Calculated properties

r2SCAN meta-GGA gives BiRuO3 (space group R3c, rhombohedral) an electronic density of states near the Fermi level (within about 0.2 eV) of 0.637 states/eV per atom.
r2SCAN meta-GGA predicts that WCoCuAl (space group P4mm, tetragonal) has an electronic density of states near the Fermi level (within about 0.2 eV) of 0.500 states/eV per atom and a mean carrier speed at the Fermi energy of 4.023 10⁵ m/s.
DFT-LDA gives ordered Cd0.8Zn0.2O (space group R-3m, rhombohedral) (+1.6% biaxial strain in the (0001) plane) (remark: doubtful) an electronic density of states near the Fermi level (within about 0.2 eV) of 0.035 states/eV per atom.
DFT-LDA predicts that a sheet of Nb3Cl8 (remark: doubtful: the average over energy may be far from the value at the Fermi level itself, and can even change the other way) has an electronic density of states near the Fermi level (within about 0.2 eV) of 0.477 states/eV per atom.
DFT (PBEsol) predicts that ZrTi3MoN5 (space group R3m, rhombohedral) (-0.8% biaxial strain in the (0001) plane) has an electronic density of states near the Fermi level (within about 0.2 eV) of 0.370 states/eV per atom, an energy difference ΔE with respect to the unstrained lattice of 2.019 meV per atom and an average in-plane stress (σ_xx + σ_yy)/2 (tensile > 0) of -4.049 GPa.
DFT (PBEsol) predicts that K2PtCl6-type Rb2WCl6 (-3% biaxial strain in the (111) plane, other dimensions held) has an electronic density of states near the Fermi level (within about 0.2 eV) of 1.038 states/eV per atom, an energy difference ΔE with respect to the unstrained lattice of 8.459 meV per atom and an average in-plane stress (σ_xx + σ_yy)/2 (tensile > 0) of -1.558 GPa.
Measurements on NiFe (alloy, Fm-3m) find an ordered moment of 2.6 μB (for Fe, neutron diffuse scattering). DFT-LDA predicts that NiFe (space group Pm-3m, cubic) has an electronic density of states near the Fermi level (within about 0.2 eV) of 1.582 states/eV per atom, a spin polarization ratio near the Fermi energy of -81.52 % and a maximum atom-resolved spin moment of 2.837 Bohr magnetons.
DFT (PBE) gives CaCoNiP2 (space group I-4m2, tetragonal) (+1.2% uniaxial strain along [001]) an electronic density of states near the Fermi level (within about 0.2 eV) of 0.693 states/eV per atom, a spin polarization ratio near the Fermi energy of -33.77 % and a maximum atom-resolved spin moment of 0.614 Bohr magnetons.
DFT-LDA predicts that YNiC2 (space group Amm2, orthorhombic) (-1% biaxial strain in the (001) plane) has an electronic density of states near the Fermi level (within about 0.2 eV) of 0.329 states/eV per atom, a mean carrier speed at the Fermi energy of 3.451 10⁵ m/s, an energy difference ΔE with respect to the unstrained lattice of 2.441 meV per atom and an average in-plane stress (σ_xx + σ_yy)/2 (tensile > 0) of -3.176 GPa.
WC gives Cu (space group Fm-3m) (at 3 GPa) an electronic density of states near the Fermi level (within about 0.2 eV) of 0.295 states/eV per atom and a mean carrier speed at the Fermi energy of 10.94 10⁵ m/s.
DFT (PBE) predicts that ordered Hf0.5Ti0.5N (space group P4/mmm, tetragonal) (on the lattice of HfZrN2) has an electronic density of states near the Fermi level (within about 0.2 eV) of 0.471 states/eV per atom and a mean carrier speed at the Fermi energy of 6.558 10⁵ m/s.
DFT (PBE) predicts that Sn2PbSi5 (space group Pm, monoclinic) (on the lattice of Sn2GeSi5) (remark: doubtful) has an electronic density of states near the Fermi level (within about 0.2 eV) of 0.038 states/eV per atom.